First-principles data

Al4InScN6 (Cm) was studied in GGA-PBEsol, where its unit-cell parameter a equals 5.625 Å, its lattice constant b equals 9.785 Å and its c-axis length equals 5.107 Å.

N substituting for C (site 4 of 4) in GeSi3C4 (P3m1) (1 in 16) was studied in GGA-PBEsol, where its unit-cell parameter a equals 3.113 Å, its c-axis length equals 10.16 Å, its average distance from the dopant site to its 4 nearest neighbors equals 1.931 Å and its change in average atomic volume equals -0.449 %.

Within DFT-LDA, Mg substituting for Au in Ba2AgAuBi2 (P-6m2) (1 in 4) is found to have a unit-cell parameter a of 4.895 Å, a c-axis length of 8.852 Å, an average distance from the dopant site to its 3 nearest neighbors of 2.870 Å and a change in average atomic volume of -0.181 %.

Within GGA-PBE, B27 TiSi is found to have a unit-cell parameter a of 6.538 Å, a lattice constant b of 3.650 Å, a c-axis length of 5.011 Å, a crystallographic density Dx of 4.219 g/cm³, an average nearest-neighbor distance of 2.489 Å and a shortest interatomic distance d_min of 2.410 Å. In the lab, TiSi (Pnma) shows a = 6.55, b = 3.64, c = 4.99 Å (published cell of synthetic TiSi, on the paper's own axes) and a density of 4.24 g/cm³ (yeite, FeB type, single crystal, calculated from EBSD cell and empirical formula).